DFT results

crystal, symmetry, case, method, remark, result, experimental value
Cu4ZnCoPb2Se8, Amm2, -, optB88-vdW, -, net magnetization 0.1 μ_B/atom, -
La2Cu2Ga(100), Immm, 8.6 Å thick film, hybrid DFT (HSE06), -, calculated E_gap 0.0 eV, -
YTaN2O(110), Pmc21, 9.4 Å thick film, hybrid DFT (HSE06), -, calculated Eg^dir 3.602 eV, "bulk YTaN2O (alloy, Pnma): band gap = 2.1 eV (diffuse reflectance)"
Nb2CSe2, P-3m1, "sheet, 2 layers", r2SCAN+D3(BJ), -, work function 5.2 eV, -
Li2HfBr6, P-31m, -, HSE06+D3, -, calculated Eg^dir 4.575 eV, -
TaRhCu4, F-43m, "neutral H interstitial defect (H_i), supercell size: 24 atoms, reference: pure elements", N12, doubtful: it includes the strain energy of another functional's geometry, defect formation energy 0.4 eV, -
Ti2Te, I4/mmm, -, r2SCAN+SOC, doubtful: it includes the strain energy of another functional's geometry, formation energy -0.5 eV per atom, -
InMn2Rh3, P4/mmm, -, DFT (r2SCAN), -, net magnetization 1.5 μ_B/atom, -
HfCoNiSi3, R3m, "Al substitutional on Ni (Al_Ni), substitution level 1/4", DFT (PBEsol), -, electronic density of states near the Fermi level (within about 0.4 eV) 0.431 states/eV per atom, -
OsAl, -, "(110)-oriented film, thickness ≈ 11 Å", DFT (r2SCAN), -, electronic density of states near the Fermi level (within about 0.2 eV) 0.852 states/eV per atom, -
Mg8Ru3RhIr2Au2, Pm, -, DFT (r2SCAN), -, mean atomic volume 15 Å³/atom, -
KGaSe2(001), C2/c, 5.4 Å thick film, r2SCAN+rVV10, -, surface energy per unit area 0.4 J m-2, -
Cd4ZnSe2S2Te, C2, -, DFT (r2SCAN), -, formation energy -0.7 eV per atom, -
NaAlP2Se6, C2, "nanosheet, 1 layer thick", r2SCAN+rVV10, -, cleavage energy Ecl 0.2 J m-2, -
BaLaAu2Sn2, P-3m1, -, DFT (r2SCAN), -, electronic density of states near the Fermi level (within about 0.2 eV) 0.574 states/eV per atom, -
Ba4Zn2In(10-11), R-3m, 14.6 Å thick film, hybrid DFT (HSE06), -, work function 2.3 eV, -
Y6Ge3Se2Te, C2/m, -, hybrid DFT (HSE06), -, electronic density of states near the Fermi level (within about 0.4 eV) 0.134 states/eV per atom, -
Rb2KTaNb2O9, P3m1, -, DFT (r2SCAN), -, effective mass of electrons 0.81 m_0, -
chromium disulfide, R3m, "nanosheet, 3-layer slab", DFT (LDA), -, effective mass of electrons 0.88 m_0, -
In2ZrCl6(001), C2/m, 22.9 Å thick film, hybrid DFT (HSE06), doubtful: it includes the strain energy of another functional's geometry, surface energy per unit area 0.0 J m-2, -
TaO2, I41/a, -, hybrid DFT (HSE06), -, calculated Eg^dir 1.410 eV, "TaO2 (P42/mnm): band gap = 0.3 eV (film, spectroscopic ellipsometry)"
titanium diselenide, C2/m, "Nb substitutional on Ti (Nb_Ti), substitution level 1/12", r2SCAN+D3(BJ)-ATM, -, electronic density of states near the Fermi level (within about 0.4 eV) 0.344 states/eV per atom, -
YWN2, Pnma, -, MACE-MPA-0 (machine-learned potential), without LO-TO splitting, ω_max(Γ) 583 cm-1, -
TiTa2NbC4, I-4m2, -, DFT (r2SCAN), -, unit cell dimension a 4.440 Å; unit cell dimension c 8.864 Å; mass density 10.47 g cm⁻³; average nearest-neighbor distance 2.203 Å; shortest interatomic contact 2.195 Å, -